Simulation summary

PBE run on PtZnO2 in P4/nmm, no. 129, sheet, 2L finished: ionization potential = 5.73 eV
PBEsol run on WMoN2 in P3m1, no. 156, (11-20) surface, 5.8 Å slab finished: ionization potential = 4.18 eV
HSE06@PBE run on Al2B3P5 in Cm, (010) surface, 5.1 Å film finished: ionization potential = 5.46 eV
HSE06@PBE run on HfZrSe4 in C2/m, no. 12, sheet, 1-layer slab finished: ionization potential = 5.91 eV
r²SCAN run on AlSb in F-43m, (110) surface, 8.7 Å film finished: ionization potential = 5.12 eV [observed: ionisation energy 5.22 eV ((110) face)]
PBE run on In4Se3S, sheet (remark: doubtful) finished: ionization potential = 5.98 eV
PBE run on tetragonal SiS2 in I-42d, (110) surface, 10.0 Å film finished: ionization potential = 6.75 eV
PBEsol run on zinc-blende ZnS, (110) surface, 5.7 Å slab finished: ionization potential = 5.99 eV [observed: ionisation energy 7.5 eV ((110) face, photoemission)]